Within GGA-PBE, Hf2ZrTaO8 [Pmm2] (+0.5% biaxial strain in the (001) plane) is found to have an energy relative to the unstrained cell of 0.867 meV/atom and a mean in-plane stress, positive in tension of 2.784 GPa.
monoclinic mercury(I) tungstate [#15] was studied in AM05 (remark: doubtful: it includes the strain energy of another functional's geometry), where its formation energy equals -1.31 eV/atom. Experimentally, Hg2WO4 (phase not stated) has a formation enthalpy of -958 kJ/mol (298 K).
Within GGA-PBEsol, monoclinic Ni3Cu5 [#8] (+0.75% biaxial strain in the (001) plane) is found to have an energy relative to the unstrained cell of 0.834 meV/atom and a mean in-plane stress, positive in tension of 1.816 GPa.
orthorhombic Hf2ZrNbO8 [#38] (+3% shear strain between [001] and [010]) was studied in DFT-LDA, where its energy relative to the unstrained cell equals 1.272 meV/atom and its shear stress equals 1.340 GPa.
tetragonal LiMgH2 [#123] (at 10 GPa) was studied in DFT-LDA, where its density of states within about 0.2 eV of the Fermi level equals 0.197 states/eV per atom and its mean Fermi velocity equals 6.738 10⁵ m/s.
Within PW91, Heusler TmAu2In [#225] is found to have a net magnetic moment of 0.33 μB/atom.
Within GGA-PBE, Ta2Mo2Ge3Si5 [Amm2] is found to have a formation energy of -0.27 eV/atom.
Within PET-OMAD-S (machine-learned potential), hexagonal ordered W0.5Mo0.5Ru3 [#187] (+2% uniaxial strain along [0001]) is found to have a volume of 13.9 Å³/atom.
hexagonal CaCdAsCl [#187] was studied in MACE-MPA-0 (machine-learned potential), where its formation energy equals -1.14 eV/atom.
beta-tridymite silicon(IV) oxide [#194] was studied in r2SCAN meta-GGA, where its mean electron effective mass equals 0.60 m_e. Measurements on SiO2 (amorphous) find an electron mass of 0.5 m_e (film, tunnelling effective mass, thermally grown thin oxide, Fowler-Nordheim tunnelling).
cubic MnGa4 [#229] was studied in GGA-PBEsol, where its volume equals 17.0 Å³/atom.
NaHS [P21/m] was studied in GGA-PBEsol, where its mean distance from the Na site to its 10 nearest neighbours equals 2.863 Å.
orthorhombic ZrSi2O6 [#21] (at 2 GPa) was studied in GGA-PBEsol (remark: doubtful), where its hole mass (harmonic mean over directions) equals 1.874 m_e.
Within GGA-PBEsol, rhombohedral Cd2Zn3S3Se2 [#160] is found to have a volume of 22.6 Å³/atom.
Within DFT-LDA, beta-Fe2PO5 [#141] (at 10 GPa) is found to have a density of states within about 0.4 eV of the Fermi level of 0.562 states/eV per atom and a largest spin moment on one atom of 3.420 μB. Experimentally, Fe2PO5 (Pnma) at ambient pressure has an ordered moment of 4.22 μB (for Fe, the larger of two iron sites, at 12.1 K).
Within PW91, tetragonal CaAg3 [#139] (remark: doubtful: it relaxed to a cell whose proportions differ from the given one's by over 8%) is found to have a density of states within about 0.2 eV of the Fermi level of 0.383 states/eV per atom and a mean Fermi velocity of 9.175 10⁵ m/s.
Within DFT-LDA, trigonal CoNi2Si6 [#164] (+2.4% uniaxial strain along [0001]) is found to have a density of states within about 0.2 eV of the Fermi level of 0.193 states/eV per atom.
Within GGA-PBE, a sheet of VSSe is found to have a lattice constant a of 3.261 Å, a lattice constant b of 5.647 Å, a mean distance to the nearest neighbour of 2.413 Å and a height between the outermost atoms of 3.227 Å.
An isolated sheet of SnGeSc4Te8 was studied in GGA-PBEsol, where its computed band gap equals 0.00 eV.
RbGaCuN2 [P-4m2] (+3% uniaxial strain along [001]) was studied in DFT-LDA, where its volume equals 16.7 Å³/atom.
Mn6PtNi [P4/mmm] was studied in GGA-PBEsol, where its volume equals 11.0 Å³/atom.
Within r2SCAN meta-GGA, monoclinic Hf2NbNiSi4 [#6] is found to have a mean distance from the Nb site to its 8 nearest neighbours of 2.758 Å.
Within GGA-PBE, an isolated sheet of ZrSSe is found to have an electron affinity of 5.36 eV.
Mg2HgZnS4 [Cm] was studied in PET-OMat-S (machine-learned potential), where its shear modulus (Hill average) equals 20.88 GPa and its Young's modulus (Hill average) equals 55.70 GPa.
Within GFN1-xTB (tight binding), an isolated sheet of ordered W0.5Mo0.5Se2 (remark: without LO-TO splitting) is found to have a highest zone-center phonon frequency of 309 cm-1.
HfZr2NbSi4 [Pmm2] was studied in GGA-PBEsol, where its density of states within about 0.2 eV of the Fermi level equals 0.504 states/eV per atom.
Within GGA-PBEsol, monoclinic Nb6CP5 [#10] is found to have a lattice constant a of 6.109 Å, a lattice constant b of 3.409 Å, a lattice constant c of 8.723 Å, a density of 6.621 g/cm³, a mean distance to the nearest neighbour of 2.369 Å and a β of the conventional cell of 90.90 °.
trigonal ReMoWS9 [#156] was studied in r2SCAN meta-GGA, where its density equals 3.866 g/cm³, its mean distance to the nearest neighbour equals 2.152 Å, its lattice constant a equals 6.572 Å, its lattice constant c equals 8.664 Å and its mean distance from the S site to its 2 nearest neighbours equals 2.454 Å.
hcp elemental magnesium [#194] (at 2 GPa) was studied in MEAM (force field), where its volume equals 22.1 Å³/atom. In the lab, Mg (P63/mmc) at ambient pressure shows a volume of 23.24 Å³/atom (diffraction).
Within GGA-PBE, cubic strontium hafnium oxide [#221] is found to have a volume of 14.2 Å³/atom.
Within PBE0@PBE, rhombohedral Li7BiO6 [#146] (on the lattice of Li7NbO6) is found to have a computed band gap of 4.95 eV.
Within PET-OMat-S (machine-learned potential), trigonal Cu2NCl [#156] is found to have a lowest optical phonon at the zone centre (negative if imaginary) of 56.91 cm⁻¹.